First-principles data

SevenNet-l3i5 (machine-learned potential) gives tetragonal WTeO₆ [P4mm] a θ_D from elastic constants of 588.8 K.
PET-MAD-S 1.6 (machine-learned potential) gives Ga7P4Sb3 [Cm] a θ_D from elastic constants of 330.2 K.
vdW-DF-C09 predicts that orthorhombic Ba₃Al₂In₂ [Immm] has a θ_D from elastic constants of 157.7 K.
LDA gives fcc Ni a θ_D from elastic constants of 530.1 K. Experimentally, Ni (Fm-3m) has a Debye temperature of 450 K (face-centered cubic, calorimetric, low-temperature specific heat).
PBEsol predicts that orthorhombic HfWTi₂O₈ [Pmm2] has a θ_D from elastic constants of 344.8 K.
PBEsol predicts that trigonal ordered Ga₀.₅In₀.₅AlO₃ [P3̄m1] has a θ_D from elastic constants of 639.9 K.
PBE gives rhombohedral Sn₃PtS₈ [R3̄m] a θ_D from elastic constants of 272.1 K.
optB88-vdW predicts that trigonal LiAg₂ [P3̄m1] has a θ_D from elastic constants of 221.8 K.
PBE gives cubic Fe₃Sn [Pm3̄m] a θ_D from elastic constants of 363.6 K.
PBEsol gives orthorhombic MgSeO₄ [Cmcm] (lattice fixed to that of MnSeO₄) a θ_D from elastic constants of 437.4 K.
PET-OMAD-S (machine-learned potential) predicts that hexagonal ScN [P6₃/mmc] (atoms initially in the NiAs-type arrangement) has a θ_D from elastic constants of 811.0 K. In the lab, ScN (Fm-3m) shows a Debye temperature of 721 K.
PBEsol predicts that MoRu [P4/mmm] has a θ_D from elastic constants of 469.7 K.
PBE predicts that rhombohedral CsLi₆BiO₆ [R3̄m] has a θ_D from elastic constants of 470.3 K.
PET-MAD-S 1.6 (machine-learned potential) predicts that B1 CsBr has a θ_D from elastic constants of 111.5 K. When CsBr (Pm-3m) is measured, the Debye temperature is 125 K (from measurements near half the Debye temperature).
LDA predicts that Ga3AlP4 [P-4m2] has a θ_D from elastic constants of 463.6 K.
LDA predicts that trigonal ordered AlP₀.₅As₀.₅ [P3m1] has a θ_D from elastic constants of 440.6 K.
PBEsol predicts that tetragonal Hf₂AgCd [P4mm] has a θ_D from elastic constants of 254.4 K.
PBE gives BaNbAsO6 [P312] a θ_D from elastic constants of 375.1 K.
PBEsol predicts that trigonal ordered Mg₀.₅Cd₀.₅Se [P3m1] has a θ_D from elastic constants of 200.4 K.
r2SCAN predicts that trigonal AlGa₂N₃ [P3m1] has a θ_D from elastic constants of 707.7 K.
PBE gives BeCd2Se2Te [P3m1] a θ_D from elastic constants of 211.7 K.
PBEsol gives tetragonal GaNbO₄ [I4̄m2] a θ_D from elastic constants of 445.8 K.
PBEsol predicts that orthorhombic AgTlTe [Pnma] has a θ_D from elastic constants of 129.3 K.
LDA predicts that hexagonal close-packed Al has a θ_D from elastic constants of 372.9 K. As measured, Al (Fm-3m) has a Debye temperature of 428 K (referred to 0 K).